Computed values

| crystal | space group | measured | theory | mean atomic volume [Å³ per atom] |
|---|---|---|---|---|
| Ge2S3 | P-31m, #162 | - | r2SCAN | 26.1 |
| PbZr31O64 | P-42m, #111 | - | r2SCAN | 11.4 |
| Y2Sc2Zr3Ta4C8 | C2/m, #12 | - | r2SCAN | 15.4 |
| Sb20S3F54 | P1 | - | r2SCAN+rVV10 | 16.3 |
| UMoO6 | C2/m, #12 | UMoO6 (P21/c): volume = 16.21 Å³/atom (diffraction) | r2SCAN+rVV10 | 14.9 |
| RaBe2As2 | Pnma | - | r2SCAN | 20.7 |
| Cs3Cu6Ti2ReTe4Se8 | P1, #1 | - | r2SCANh | 31.9 |
| Ta4VC5 | I4/m | - | r2SCAN | 10.8 |
| NbO2Br | Pnma, #62 | - | r2SCAN+rVV10 | 17.3 |
| LiPaO3 | I4_1/amd, #141 | - | r2SCAN+rVV10 | 11.2 |
| SrPd4O5 | I4/m | - | PBEsol | 12.1 |
| HfSn | Cmcm | HfSn (P213): volume = 21.88 Å³/atom (diffraction) | r2SCAN | 22.6 |
| BaPt4CdB2 | I-42m, #121 | - | r2SCAN | 20.5 |
| Bi2Ti2O7 | Fd-3m, #227 | - | r2SCAN | 12.5 |
| Pr6Dy9H4O15F11 | Cm, #8 | - | r2SCAN | 13.8 |
| TiNb4S4 | C2/m | - | r2SCAN | 17.1 |